First-principles data

r2SCAN gives InN4Sc2Y (Pmm2) ((010) plane strained biaxially by +1%) an atomic volume of 12.8 Å3/atom.
PBEsol gives rhombohedral BTO (at a pressure of 10 GPa) an atomic volume of 11.9 Å3/atom. Experimentally, BaTiO3 (R3m) at ambient pressure has a volume of 12.83 Å³/atom (diffraction).